Simulation summary

IrCeRa2O6 in #225 by r2SCAN meta-GGA -> magnetic Curie temperature 193 K, mean-field critical temperature 271 K, asymptotic Curie temperature 271 K, spin-wave bandwidth 192 meV
Sr2EuP2O8 in #166 by r²SCAN+U -> magnetic Curie temperature 0.39 K, mean-field critical temperature 0.59 K, asymptotic Curie temperature 0.59 K, spin-wave bandwidth 0.064 meV, spin wave stiffness D 0.16 meV Å², exchange stiffness constant Aex 0.00 pJ/m
InRhEu in #62 by r²SCAN+U -> magnetic Curie temperature 34 K, mean-field critical temperature 47 K, asymptotic Curie temperature 47 K, spin-wave bandwidth 5.5 meV, spin wave stiffness D 7.9 meV Å², exchange stiffness constant Aex 0.33 pJ/m [measured: Curie temperature = 22 K]
Gd2Ba3O7 in #139 by r2SCAN meta-GGA -> magnetic Curie temperature 285 K, spin wave stiffness D 119 meV Å², exchange stiffness constant Aex 2.7 pJ/m
CuMn2Zr3 in #123 by r2SCAN meta-GGA -> magnetic Curie temperature 1030 K, mean-field critical temperature 1290 K, asymptotic Curie temperature 1290 K, spin-wave bandwidth 400 meV, spin wave stiffness D 1080 meV Å², exchange stiffness constant Aex 18 pJ/m
ScZrF6 in Fm-3m by r2SCAN meta-GGA -> magnetic Curie temperature 223 K, mean-field critical temperature 291 K, asymptotic Curie temperature 291 K, spin wave stiffness D 653 meV Å², exchange stiffness constant Aex 1.9 pJ/m
Ni6CrMg in #123 by r2SCAN meta-GGA -> magnetic Curie temperature 327 K
CoZrGe in #129 by r2SCAN meta-GGA -> magnetic Curie temperature 193 K, spin wave stiffness D 710 meV Å², exchange stiffness constant Aex 5.3 pJ/m
ZnPt6Ru in #123 by r2SCAN meta-GGA -> magnetic Curie temperature 311 K, mean-field critical temperature 607 K, asymptotic Curie temperature 147 K
FeCaP in #129 by r2SCAN meta-GGA -> magnetic Curie temperature 620 K, spin wave stiffness D 92 meV Å², exchange stiffness constant Aex 2.1 pJ/m
BiTi3 in #223 by r2SCAN meta-GGA -> magnetic Curie temperature 191 K, mean-field critical temperature 232 K, asymptotic Curie temperature 232 K, spin-wave bandwidth 246 meV, spin wave stiffness D 305 meV Å², exchange stiffness constant Aex 4.3 pJ/m
Cr2Rh6Pd in C2/m by r2SCAN meta-GGA -> magnetic Curie temperature 432 K, mean-field critical temperature 492 K, asymptotic Curie temperature 492 K, spin-wave bandwidth 149 meV